DFT results

V2Ca3O7 (space group No. 139)
functional: HSE
remark: doubtful: it includes the strain energy of another functional's geometry
energy of formation: -2.79 eV per atom

PuNTe (space group No. 129)
functional: r²SCAN
density of states within about 0.2 eV of the Fermi level: 0.574 states/eV per atom
spin polarisation near the Fermi level: 45.87 %
largest spin moment on one atom: 4.027 μB

WMoLa2N6 (space group No. 146), at the lattice parameters of Lu2MoWN6
functional: HSE
calculated band gap: 1.71 eV

Fe2CuSe4 (space group No. 12)
functional: HSE
density of states within about 0.2 eV of the Fermi level: 0.313 states/eV per atom
spin polarisation near the Fermi level: 86.99 %
largest spin moment on one atom: 3.270 μB

NbTa3O10 (space group No. 8)
functional: G0W0+BSE
refractive index at 589 nm with excitons: 2.425

Na2CsP (space group No. 225)
functional: GGA-PBEsol
density: 3.282 g/cm³
mean distance to the nearest neighbour: 3.255 Å
lattice constant a: 7.517 Å
mean distance from the P site to its 8 nearest neighbours: 3.255 Å

CdPd2 (space group No. 194)
functional: HSE
calculated band gap: 0.00 eV

La3LuSc2O9 (space group P3m1), -3% biaxial strain in the (0001) plane
functional: MS0
mean electron mass: 1.67 electron masses

Ru7Ge4 (space group No. 44)
functional: r²SCAN
density: 10.54 g/cm³
mean distance to the nearest neighbour: 2.441 Å
lattice constant a: 3.952 Å
lattice constant b: 11.25 Å
lattice constant c: 7.069 Å
mean distance from the Ru site to its first shell of neighbours: 2.770 Å

Sn2PbSe3 (space group No. 11)
functional: GGA-PBEsol
lattice constant a: 7.173 Å
lattice constant b: 4.115 Å
lattice constant c: 11.17 Å
density: 7.022 g/cm³
mean distance to the nearest neighbour: 2.964 Å
β of the conventional cell: 102.2 °

cyclohexasulfur (S), under 2 GPa
functional: r2SCAN+D3(BJ)
volume: 20.8 Å³ per atom
experiment: S (R-3) at ambient pressure: volume = 24.10 Å³/atom (diffraction)

AgScSeS (space group R3m)
functional: PBEsol+SOC
calculated band gap: 0.98 eV